almandine (Fe3Al2Si3O12) by PBE+D3 (remark: D3 may have made this false) => magnetic moment per atom 0.2 μB/atom
fluorite-type barium difluoride by r2SCAN0 => volume per atom 20 A^3/atom [lab value: volume 19.86 Å³/atom (diffraction)]
cadmium dichloride (CdCl2) (space group No. 166) by PBEsol => enthalpy of formation -1.2 eV atom⁻¹ [lab value: formation enthalpy -389 kJ/mol (C19, 298 K)]
Re2O7 (space group P212121) by r2SCAN+rVV10 => a 5.391 Å, b 12.309 Å, c 15.021 Å [lab value: a = 5.448, b = 12.508, c = 15.196 Å (diffraction, on the paper's own axes)]
SmBiW2O9 (space group Pnma) by PBEsol => volume per atom 14 A^3/atom [lab value: volume 14.09 Å³/atom (293 K, diffraction)]
ferrite (elemental iron) by LDA => C33 360 GPa, C44 153 GPa, C66 153 GPa [lab value: C44 116 GPa (α, 298 K)]
orthorhombic Ag2SO4 (space group Fddd) by HSEsol => calculated smallest direct gap 3.22 eV
calcite-type iron(III) borate (space group No. 167) by vdW-DF3-opt2 => a 4.632 Å, c 14.407 Å [lab value: a = 4.626, c = 14.496 Å (calcite structure)]
spinel mercury chromium selenide by PBE => volume per atom 23 A^3/atom
dodecacalcium hepta-aluminate (Ca12Al14O33) (space group No. 82) by MS2 => volume per atom 15 A^3/atom
KBaB5O9 (space group No. 14) by r2SCAN+D4 => a 6.677 Å, b 14.451 Å, c 8.408 Å, β angle 104.55 degrees
strontium gallate (SrGa2O4) (space group No. 14) by HSE06+D3 => calculated E_gap 5.0 eV [lab value: SrGa2O4 (phase not stated): optical gap 4.7 eV (optical absorption)]
NaTl-type LiIn by BLYP => volume per atom 22 A^3/atom [lab value: volume 19.53 Å³/atom (diffraction)]
cubic perovskite barium metastannate by HSEsol => K0 173 GPa [lab value: bulk modulus 146 GPa (cubic, ceramic)]
LuNiSi3 (space group No. 65) by optB88-vdW => longitudinal velocity of sound 5.88 km/s, vT 3.47 km/s, Debye temperature θD 453 K
PdCrO2 (space group No. 166) by vdW-DF2 => effective isotropic shear modulus μ 63.6 GPa, effective isotropic Young modulus Y 167 GPa, isotropic Poisson ratio ν 0.315, C11 218 GPa, C12 84.2 GPa, C13 103 GPa